Computed values

We ran GGA-PBEsol on GaAl2InO6 in R3 and found that its computed largest energy gap near the Fermi level is 3.143 eV and its computed electronic gap between occupied and empty levels is 3.143 eV.

When the hexagonal VSe (10-10) surface in P6<sub>3</sub>/mmc, no. 194 (6.3 Å film) is calculated with GGA-PBE (remark: doubtful: it includes the strain energy of another functional's geometry), the surface energy per unit area is 0.72 J/m².

We ran r²SCAN on the monoclinic NbAsP (100) surface in C2/m, no. 12 (11.9 Å film) and found that its work function φ is 3.75 eV.

When Cu substituting for Co in B20 CoGe in P213 (25% Cu) is calculated with GGA-PBE, the a-axis lattice constant is 4.699 angstrom, the average bond length at the dopant site (13 nearest neighbors) is 2.688 angstrom and the ΔV/V (per-atom volumes) is 4.160 %.

When a (110) film of RuNi (about 9 Å thick ({100} on the underlying cubic axes), with W for the outermost Ru) is calculated with GGA-PBE, the ⟨d<sub>NN</sub>⟩ is 2.537 angstrom, the geometric thickness (center to center of the outermost atoms) is 7.348 angstrom and the d<sub>NN</sub> between a substituted site and the rest of the film is 2.540 angstrom.

We ran r²SCAN on monoclinic Ba<sub>3</sub>SrPb<sub>4</sub> in Cm, no. 8 (remark: doubtful: it includes the strain energy of another functional's geometry) and found that its ΔE<sub>f</sub> is -0.75 eV per atom.

When a substitutional Sb impurity at the Ge site in orthorhombic SiGe in Pnma, no. 62 (1 in 16) is calculated with GGA-PBE (remark: doubtful), the substitution energy is 0.86 eV.

When the orthorhombic CoPd<sub>2</sub>Ni (110) surface in Pmm2, no. 25 (6.4 Å film) is calculated with GGA-PBEsol, the ⟨d<sub>NN</sub>⟩ is 2.473 angstrom, the slab thickness d between the centres of the outermost atoms is 4.390 angstrom and the closest atom–atom distance is 2.428 angstrom.

We ran r²SCAN on a substitutional Cl impurity at the O site (site 1 of 3) in trigonal ScLuAl<sub>2</sub>O<sub>6</sub> in P-3m1, no. 164 (1 in 18) and found that its net magnetic moment of the simulation cell (spin only) is 0.997 μB and its maximum site-projected spin moment is 0.159 μB.

We ran r²SCAN on Sb substituting for Sn in SnGeSiN4 in P21/m (1 in 4) and found that its a-axis lattice constant is 8.167 angstrom, its b lattice parameter is 3.114 angstrom, its cell parameter along the c axis is 8.226 angstrom, its average bond length at the dopant site (4 nearest neighbors) is 2.048 angstrom and its ΔV/V (per-atom volumes) is 1.140 %.

We ran GGA-PBEsol on the hexagonal HfNbN<sub>2</sub> (11-20) surface in P-6m2, no. 187 (9.1 Å film) and found that its electronic DOS in a window of about ±0.2 eV centered on the Fermi energy is 0.505 states/eV per atom.

We ran GGA-PBE on the neutral Ti vacancy (site 2 of 2) in tetragonal HfZrTi<sub>2</sub>O<sub>8</sub> in I-4, no. 82 (24-atom cell) and found that its average outward movement of the atoms coordinating the defect site is 0.184 angstrom and its maximum host-atom displacement is 0.285 angstrom.

When the neutral O vacancy (site 3 of 4) in orthorhombic W<sub>2</sub>ReO<sub>9</sub> in Cmmm, no. 65 (24-atom cell, from the pure elements) is calculated with GGA-PBEsol, the formation energy is 4.44 eV.

When a substitutional Mg impurity at the Ge site in CdI2-type GeI<sub>2</sub> in P-3m1, no. 164 (1 in 9) is calculated with HSE06@PBE, the computed largest energy gap near the Fermi level is 2.695 eV and the computed electronic gap between occupied and empty levels is 2.695 eV. When undoped GeI2 (P-3m1) is measured, the band gap is 2.59 eV (optical measurement).

When the hcp Sc (10-10) surface in P6<sub>3</sub>/mmc, no. 194 (14.4 Å film) is calculated with LDA (remark: doubtful: it includes the strain energy of another functional's geometry), the surface energy per unit area is 1.33 J/m².

When neutral Si on the Ge site in rhombohedral GeSi<sub>7</sub> in R3, no. 146 (32-atom cell) is calculated with GGA-PBEsol, the average outward movement of the atoms coordinating the defect site is -0.045 angstrom and the maximum host-atom displacement is 0.057 angstrom.

We ran GGA-PBE on tetragonal HfTiN<sub>2</sub> in P4/nmm, no. 129 and found that its average volume per atom is 10.8 Å³/atom.

We ran GGA-PBE on hexagonal Ti<sub>3</sub>Co<sub>3</sub>Ge<sub>2</sub>Si in P-6, no. 174 (remark: doubtful: it includes the strain energy of another functional's geometry) and found that its ΔE<sub>f</sub> is -0.59 eV per atom.

We ran GGA-PBEsol on the (100) surface of InGaN2 in Pmn21 (10.0 Å film) and found that its ionization energy is 5.51 eV.

We ran GGA-PBE on the rhombohedral Sc<sub>3</sub>InN<sub>4</sub> (11-20) surface in R-3m, no. 166 (6.5 Å film) and found that its surface energy per unit area is 2.10 J/m².

When a substitutional As impurity at the Sn site in orthorhombic SnC in Pnnm, no. 58 (25% As) is calculated with r²SCAN, the electronic DOS in a window of about ±0.4 eV centered on the Fermi energy is 0.232 states/eV per atom.

When orthorhombic Ga<sub>2</sub>HfZrP<sub>4</sub>F<sub>2</sub> in Imm2, no. 44 is calculated with GGA-PBEsol, the ω<sub>max</sub>(Γ) of the simulation cell is 418.4 cm^-1.

When the hexagonal BaGe<sub>3</sub> (10-11) surface in P6<sub>3</sub>/mmc, no. 194 (7.7 Å film) is calculated with GGA-PBEsol (remark: doubtful), the electronic DOS in a window of about ±0.2 eV centered on the Fermi energy is 0.320 states/eV per atom.

When the tetragonal CrNbO<sub>4</sub> (100) surface in I-4m2, no. 119 (3.9 Å film) is calculated with GGA-PBEsol, the surface energy per unit area is 0.67 J/m².